Calculated properties

A15 Nb3Sn [Pm-3n] / OFR2 / N(E) within ~0.4 eV of E_F: 1.174 states/eV per atom
Cd3Hg3S4Te2 [P3m1], As substituting for Te (site 1 of 2), 1 in 6 / DFT (r2SCAN) / substitution energy E_sub: 0.73 eV
monoclinic Ir2Co5Ni3 [No. 8], neutral Ni-site vacancy (V_{Ni}) (site 2 of 3), 30-atom cell / DFT (r2SCAN) / mean outward displacement of first-shell atoms from the defect site: -0.019 Å / largest atomic shift in the host crystal: 0.060 Å
orthorhombic ZrPtSi2 [No. 63], (001)-oriented surface, 5.9 Å film / DFT-PBEsol / WF: 4.37 eV
monoclinic HfNbSn2S8 [No. 6] / r2SCAN+D3(BJ) / lattice parameter a: 8.613 Å / unit cell dimension b: 3.572 Å / cell parameter along the c axis: 8.640 Å / crystallographic density D_x: 4.794 g/cm³ / mean nearest-neighbour (NN) spacing: 2.516 Å / β (conventional cell): 94.18 deg
orthorhombic Ga2In3BAsSb5 [No. 25] / PET-OMAD-S (machine-learned potential) / formation energy: 0.05 eV per atom
orthorhombic Zn2SSe [No. 26] / WC / formation energy: -0.74 eV per atom
Cs2AgPbCl6 [I4/mmm], neutral Cs vacancy, 40-atom cell / DFT (r2SCAN) / N(E) within ~0.4 eV of E_F: 0.162 states/eV per atom
tetragonal CrPt2Al [No. 123] / PBEsol+DMFT / largest paramagnetic-state d-shell local moment at long times: 3.961 μB / max. d-shell μ_inst: 4.104 μB
triclinic Co6PtNi2Al3 [No. 2] / DFT (LDA) / N(E) within ~0.4 eV of E_F: 1.220 states/eV per atom / DOS spin polarization near E_F: -44.06 % / largest local spin magnetic moment μ_spin: 1.116 μB
Si [Ia-3], Pd substituting for Si, 1 in 64 / BEEF-vdW (remark: doubtful: it includes the strain energy of another functional's geometry) / substitution energy E_sub: 0.13 eV
CoNiCu2 [R-3m], (11-20) surface, 6.2 Å film / DFT-PBEsol / net spin moment: 0.54 μB per atom
trigonal Co6PdNi [No. 156] / EAM (force field) / lowest optical-branch frequency at the BZ center (negative for an imaginary mode): 47.22 cm⁻¹
orthorhombic Ag2Cu7Al3 [No. 44], (010)-oriented surface, 16.6 Å film / r2SCAN+D3(BJ)-ATM / N(E) within ~0.2 eV of E_F: 0.265 states/eV per atom
monoclinic CsAuTe2Se [No. 15] / DFT (LDA) (remark: doubtful: it includes the strain energy of another functional's geometry) / formation energy: -0.36 eV per atom
D024 ZrPd3 [No. 194] / SevenNet-l3i5 (machine-learned potential) / formation energy: -0.80 eV per atom [experimental value: formation enthalpy = -337.6 kJ/mol (powder, direct synthesis calorimetry)]